Computed values

With HSE06, we obtain for Ga at the Cd position (next to 4 Te) in ordered CdS0.25Te0.75 [No. 25] (1 out of 16) a calculated widest DOS gap near the Fermi level EF of 1.182 eV and a calculated electronic gap between occupied and empty levels of 0.000 eV.

Calculations on ordered In0.125Al0.875As [No. 25] with SOGGA yield a calculated widest DOS gap near the Fermi level EF of 1.163 eV and a calculated electronic gap between occupied and empty levels of 1.163 eV.

With r²SCAN+rVV10, we obtain for N at the O position in IrRb2CsO4 [No. 119] (1 out of 16) a calculated widest DOS gap near the Fermi level EF of 0.484 eV and a calculated electronic gap between occupied and empty levels of 0.484 eV.

With PBEsol+D3, we obtain for a neutral Cs monovacancy in Cu3K2CsSb2 [No. 166] (32-site supercell) a calculated widest DOS gap near the Fermi level EF of 0.649 eV and a calculated electronic gap between occupied and empty levels of 0.000 eV.

Calculations on a neutral In monovacancy (site 3 of 4) in Al3In4P5Sb2 [No. 8] (42-site supercell) with HSE06 (remark: doubtful: a hybrid seldom loses a moment, so this one has probably kept a false state from its start) yield a calculated widest DOS gap near the Fermi level EF of 0.339 eV, a calculated electronic gap between occupied and empty levels of 0.000 eV, a total magnetic moment per cell of 0.000 μB and a maximum local spin moment of 0.064 μB.

With HSE06, we obtain for Ge substituting for P in Zn2PN3 [Cmc21] (1 in 6) a calculated widest DOS gap near the Fermi level EF of 3.884 eV and a calculated electronic gap between occupied and empty levels of 0.000 eV. Measurements on Zn2PN3 (Cmc21) find an optical gap of 3.7 eV (at an unstated temperature, by diffuse reflectance spectroscopy, on a powder).

Calculations on Si [Ia-3] with HSE12 yield a calculated widest DOS gap near the Fermi level EF of 0.284 eV and a calculated electronic gap between occupied and empty levels of 0.284 eV. Experiment gives it a band gap of 0.03 eV (far-infrared transmission).

With HSE06, we obtain for Te at the Se position in IrGeSe [No. 2] (1 out of 12) a calculated widest DOS gap near the Fermi level EF of 1.420 eV and a calculated electronic gap between occupied and empty levels of 1.420 eV.

With DD-r²SCANH, we obtain for As at the O position (site 2 of 2) in Mn3B2O6 [No. 58] (1 out of 24) (remark: not the ground state; doubtful) a calculated widest DOS gap near the Fermi level EF of 2.144 eV.

With TM, we obtain for a neutral Se monovacancy in Cd4SSe2Te [No. 38] (32-site supercell) a calculated widest DOS gap near the Fermi level EF of 0.923 eV and a calculated electronic gap between occupied and empty levels of 0.923 eV.

With LDA, we obtain for W at the Zn position in zinc telluride (ZnTe) [No. 216] (1 out of 16) (remark: doubtful) a calculated widest DOS gap near the Fermi level EF of 1.292 eV. When undoped ZnTe (F-43m) is measured, the band gap is 2.26 eV (298 K).

With r2SCAN, we obtain for zinc blende cadmium(II) telluride a calculated widest DOS gap near the Fermi level EF of 1.166 eV and a calculated electronic gap between occupied and empty levels of 1.166 eV. Experimentally, CdTe (F-43m) has a band gap of 1.5 eV (bulk).

With HSE06, we obtain for Bi at the Te position (next to 2 Cd and 2 Mg) in ordered Mg0.25Cd0.75Te [No. 38] (1 out of 16) a calculated widest DOS gap near the Fermi level EF of 1.366 eV and a calculated electronic gap between occupied and empty levels of 0.000 eV.

Calculations on La at the Y position in Cu2ScYO2Se2 [No. 99] (1 out of 4) with r2SCAN yield a calculated widest DOS gap near the Fermi level EF of 1.294 eV and a calculated electronic gap between occupied and empty levels of 1.294 eV.

Calculations on Mg2SnGeN4 [Pc] with HSEsol yield a calculated widest DOS gap near the Fermi level EF of 3.005 eV and a calculated electronic gap between occupied and empty levels of 3.005 eV.

Calculations on a neutral Bi monovacancy in BiBaLi [No. 129] (24-site supercell) with r²SCANh yield a calculated widest DOS gap near the Fermi level EF of 0.275 eV and a calculated electronic gap between occupied and empty levels of 0.000 eV.

With HSE06, we obtain for Zr at the Bi position in BiCa2AsO6 [No. 36] (1 out of 4) a calculated widest DOS gap near the Fermi level EF of 1.975 eV, a calculated electronic gap between occupied and empty levels of 1.975 eV, a total magnetic moment per cell of 1 μB and a maximum local spin moment of 0.245 μB.

With HSE06, we obtain for Cl substituting for Br in K2CoF2Br2 [C2/m] (12.5% Cl) a calculated widest DOS gap near the Fermi level EF of 4.660 eV, a calculated electronic gap between occupied and empty levels of 4.660 eV, a total magnetic moment per cell of 12 μB and a maximum local spin moment of 2.720 μB.

With HSE06, we obtain for Hf2PbCaO6 [No. 44] a calculated widest DOS gap near the Fermi level EF of 4.490 eV and a calculated electronic gap between occupied and empty levels of 4.490 eV.

Calculations on P substituting for Si (site 3 of 5) in SiGe [Pmm2] (1 in 16) with PBEsol yield a calculated widest DOS gap near the Fermi level EF of 0.314 eV and a calculated electronic gap between occupied and empty levels of 0.000 eV. In experiments on Si0.5Ge0.5 (alloy, amorphous), the optical gap is 1.43 eV (film, hydrogenated a-Si,Ge:H, about 50 at.% Ge, magnetron sputtered, Tauc plot).

Calculations on Cs at the Ba position in Ba4O3 [No. 215] (1 out of 16) with LDA (remark: doubtful: the moment doesn't fit the electron count, so bands are partly filled on this k-mesh) yield a calculated widest DOS gap near the Fermi level EF of 0.669 eV and a calculated electronic gap between occupied and empty levels of 0.000 eV.

Calculations on Se substituting for P (next to 1 Al and 3 Ga) in Ga2AlBP4 [P3m1] (1 in 16) with HSE06 (remark: doubtful: the k-mesh, or the interpolation on it, may be too coarse) yield a calculated widest DOS gap near the Fermi level EF of 1.363 eV.

With vdW-DF-cx, we obtain for Bi at the Ti position in magnesium fluorotitanate (MgTiF6) [No. 163] (1 out of 6) a calculated widest DOS gap near the Fermi level EF of 2.635 eV and a calculated electronic gap between occupied and empty levels of 0.321 eV.

Calculations on a neutral B vacancy (site 2 of 2) in LaFe3B4O12 [R32] (40-atom cell) with r2SCAN (remark: not the ground state) yield a calculated widest DOS gap near the Fermi level EF of 0.471 eV and a calculated electronic gap between occupied and empty levels of 0.448 eV.

With r2SCAN, we obtain for Pb at the Al position (5-fold site) in Al2SiO5 [No. 58] (1 out of 8) a calculated widest DOS gap near the Fermi level EF of 2.622 eV and a calculated electronic gap between occupied and empty levels of 0.267 eV. Measurements on undoped Al2SiO5 (andalusite, Pnnm) find a band gap of 9.2 eV (300 K, normal-incidence specular reflectance).

Calculations on Sn2FeLiO6 [No. 15] with DSH (remark: not the ground state) yield a calculated widest DOS gap near the Fermi level EF of 4.604 eV, a calculated electronic gap between occupied and empty levels of 4.604 eV and a maximum local spin moment of 4.380 μB.

Calculations on Sb substituting for Si in HfSiC2 [P-4m2] (1 in 8) with HSE06 yield a calculated widest DOS gap near the Fermi level EF of 0.354 eV and a calculated electronic gap between occupied and empty levels of 0.000 eV.

With TASK, we obtain for a neutral Ba monovacancy (3-fold site) in HgBa2AsSb [No. 2] (30-site supercell) a calculated widest DOS gap near the Fermi level EF of 0.909 eV and a calculated electronic gap between occupied and empty levels of 0.000 eV.

Calculations on neutral antisite Al on the Ga sublattice (site 3 of 3) in Al3Ga3InAs7 [No. 8] (42-site supercell) with HISS yield a calculated widest DOS gap near the Fermi level EF of 1.507 eV and a calculated electronic gap between occupied and empty levels of 1.507 eV.

With HSE06, we obtain for S at the Br position (1-fold site) in rubidium hexabromotellurate(IV) (Rb2TeBr6) [No. 87] (1 out of 24) a calculated widest DOS gap near the Fermi level EF of 1.831 eV, a calculated electronic gap between occupied and empty levels of 0.643 eV, a total magnetic moment per cell of 1 μB and a maximum local spin moment of 0.233 μB. When undoped Rb2TeBr6 (Fm-3m) is measured, the optical gap is 2.0 eV (300 K, diffuse reflectance).

Calculations on IrTe6I3 [R-3c] with PBE0 yield a calculated widest DOS gap near the Fermi level EF of 2.149 eV and a calculated electronic gap between occupied and empty levels of 2.149 eV.

With r2SCAN, we obtain for Cd substituting for Ta in B-Ta2O5 [C2/c] (1 in 8) (remark: doubtful) a calculated widest DOS gap near the Fermi level EF of 2.439 eV. Experiment gives undoped Ta2O5 (Amm2) a band gap of 4.0 eV (powder, diffuse reflectance).